compound	space group	case	theory	remark	result	observed
ordered Mg0.5Zn0.5S	#31	-	r²SCAN	-	cell parameter a 3.906 Å; cell parameter along the b axis 6.811 Å; unit cell dimension c 6.344 Å	-
ZnSiO3	#161	-	GGA-PBEsol	-	volume per atom 8 Å³/atom	ZnSiO3 (C2/c): volume 11.05 Å³/atom (diffraction)
scheelite-type VYO4	#88	Gd on the Y site, 1 in 4	GAM	-	substitutional energy 0.1 eV	-
ordered KPbAs0.5Sb0.5	#156	neutral Sb vacancy, 24-atom cell	PBEsol+D3(BJ)	doubtful	total spin magnetic moment of the cell 0.333 μ_B; largest atomic spin magnetic moment 0.066 μ_B	-